Experimentally, LaNbO4 (C2/c) has a volume of 13.85 Å³/atom (diffraction). According to r2SCAN+rVV10, LaNbO4 (I41/amd) has a volume of 16.4 Å³/atom. According to r2SCAN+rVV10, CaK2Sn (#225) has a volume of 36.5 Å³/atom. According to r2SCAN, Yb3Mg2Ga (P-3m1) has a volume of 26.1 Å³/atom. At the PBE level, AlLiNiTi (#119) shows a volume of 13.2 Å³/atom. According to r2SCAN+U, CrGeO4 (#65) has a volume of 9.5 Å³/atom. As measured, CdCO3 (R-3c) has a volume of 11.39 Å³/atom (diffraction). According to r2SCAN, CdCO3 (P-62c) has a volume of 11.8 Å³/atom. According to r2SCAN, CoGeP (F-43m) has a volume of 13.7 Å³/atom. According to r2SCAN, Cs2O12TiW3 (#166) has a volume of 15.1 Å³/atom. According to r2SCAN, AgF7Y2 (#166) has a volume of 14.6 Å³/atom. According to r2SCAN+U, Cl4MnORu (#15) has a volume of 20.8 Å³/atom. At the r2SCAN+rVV10 level, Fe2S (#63) shows a volume of 15.6 Å³/atom. In the lab, BiN2U2 (I4/mmm) shows a volume of 19.37 Å³/atom (diffraction). According to PBE, BiN2U2 (#139) has a volume of 19.2 Å³/atom. At the PBEsol level, TlGaF4 (P4/mbm) shows a volume of 14.7 Å³/atom. According to r2SCAN, BrEuO4Sb2 (#123) has a volume of 16.6 Å³/atom. According to r2SCAN+rVV10, ZnSiSb2 (I-42d) has a volume of 27.1 Å³/atom. Experiment gives Cl6PuRb2 (P63mc) a volume of 31.11 Å³/atom (diffraction). According to r2SCAN+rVV10, Cl6PuRb2 (#186) has a volume of 29.6 Å³/atom. According to r2SCAN+U, K2MnO5V (#46) has a volume of 14.8 Å³/atom. Experimentally, CoKO2 (P4/nmm) has a volume of 14.36 Å³/atom (diffraction). According to PBE+U, CoKO2 (#122) has a volume of 16.2 Å³/atom. At the r2SCAN+rVV10 level, Br2CsIn (#63) shows a volume of 36.2 Å³/atom. Experimentally, BiNaO2 (C2/c) has a volume of 15.60 Å³/atom (diffraction). At the r2SCAN level, BiNaO2 (#164) shows a volume of 18.1 Å³/atom. Measurements on BN2Na3 (P21/c) find a volume of 13.87 Å³/atom (diffraction). At the r2SCAN level, BN2Na3 (#14) shows a volume of 13.6 Å³/atom. According to r2SCAN, RbTaO2(SeO4) (Aem2) has a volume of 16.9 Å³/atom. At the r2SCAN level, BeN2W (#160) shows a volume of 8.9 Å³/atom. Experiment gives Cs2LiYCl6 (Fm-3m) a volume of 28.82 Å³/atom (diffraction). At the r2SCAN+rVV10 level, elpasolite Cs2LiYCl6 (Fm-3m) shows a volume of 28.0 Å³/atom.